DFT results

crystal & space group & case & method & remark & result & experiment \\
\hline
HfMo2 & Fd-3m & - & r2SCAN meta-GGA & - & ρ 11.44 g/cm3; average nearest-neighbor distance ⟨d_NN⟩ 2.823 Å; length of lattice vector a 7.549 Å; average distance from the Hf site to its 16 nearest neighbors 3.164 Å & a = 7.55 Å (diffraction); HfMo2 (phase not stated): density = 11.5 g/cm³ (approximate) \\
NbSn2 & No. 140 & - & AM05 & doubtful: it includes the strain energy of another functional's geometry & energy relative to the Fddd phase 34.84 meV atom⁻¹ & - \\
B4NP2As & P3m1 & at 5 GPa & r2SCAN0 & - & theoretical E_gap 1.44 eV & - \\
Sc3As2Se & No. 164 & on the lattice of Sc3As2S & DFT (PBEsol) & - & electronic DOS in a window of about ±0.2 eV centered on the Fermi energy 0.273 states/eV per atom; modulus of rigidity (Hill average) 65.60 GPa; Young's modulus E in the Hill approximation 163.9 GPa; single-crystal elastic constant C11 191.9 GPa; single-crystal elastic constant C12 57.70 GPa; single-crystal elastic constant C13 78.94 GPa & - \\
CoPt3Al12 & No. 123 & - & PET-OMat-S (machine-learned potential) & - & bulk modulus 137 GPa & - \\
MgCdY6Sn4 & P4/mmm & - & AM05 & - & electronic DOS in a window of about ±0.4 eV centered on the Fermi energy 0.800 states/eV per atom & - \\
BiAs3Se6 & No. 11 & - & mTASK & - & theoretical E_g^dir 1.290 eV & - \\
Sc6SnGeS4 & No. 12 & +2% uniaxial strain along [010], other dimensions held & DFT (PBEsol) & - & electronic DOS in a window of about ±0.4 eV centered on the Fermi energy 0.571 states/eV per atom; strain energy 3.101 meV atom⁻¹; applied uniaxial stress (σ > 0 for tension) 2.705 GPa & - \\
LaNi2Al2 & P4/nmm & on the lattice of LaPd2Al2 & r2SCAN meta-GGA & - & average nearest-neighbor distance ⟨d_NN⟩ 2.671 Å; mean first-shell distance ⟨R⟩ for the Ni site 2.532 Å & - \\
C20H8N2S4 & No. 14 & - & DD-RSH-CAM & - & theoretical E_g^dir 3.625 eV & - \\
Ce2N2Cl5 & Cmmm & - & r2SCAN meta-GGA & - & V/N 26.9 A^3/atom & - \\
Ta2Hf5 & No. 12 & - & SevenNet-0 (machine-learned potential) & - & formation energy from the elements 0.08 eV atom⁻¹ & - \\
RbK4AuAs2 & No. 166 & - & DFT (PBEsol) & - & formation energy from the elements -0.42 eV atom⁻¹ & - \\
Mg3Pt3Cu2 & Immm & - & DFT (PBEsol) & - & V/N 14.5 A^3/atom & - \\
CaScS2 & No. 166 & - & r2SCAN meta-GGA & - & bulk modulus 82 GPa & - \\
Cd5Be2Se2Te5 & R3m & - & DFT (PBEsol) & - & hole effective mass (harmonic mean over directions) 0.239 m_0 & - \\